Simulation summary

formula	symmetry	case	theory	remark	result	measured
tetragonal Ga₂S₂Te	No. 109	Cu_Ga defect, 1 out of 16	PBEsol	doubtful	substitution energy 2.33 eV	-
rhombohedral Fe₂O₆ScSn	No. 146	Bi_Sn defect, 1 out of 4	r²SCAN	doubtful	substitution energy 1.25 eV	-
Hf4TiC2N3	Immm	P substituting for C, 1 in 6	HISS	-	near-Fermi-level density of states (DOS, window half-width ≈ 0.4 eV) 0.254 states/eV per atom	-
zinc-blende InAs	F-43m	Mn substituting for In, 25% Mn	PBE0-1/3	-	calculated max. energy gap near EF 0.675 eV; calculated electronic gap between occupied and empty levels 0.000 eV; M_tot per cell 4 μ_B; largest local magnetic moment (spin contribution) 4.318 μ_B	undoped InAs (F-43m): band gap = 0.36 eV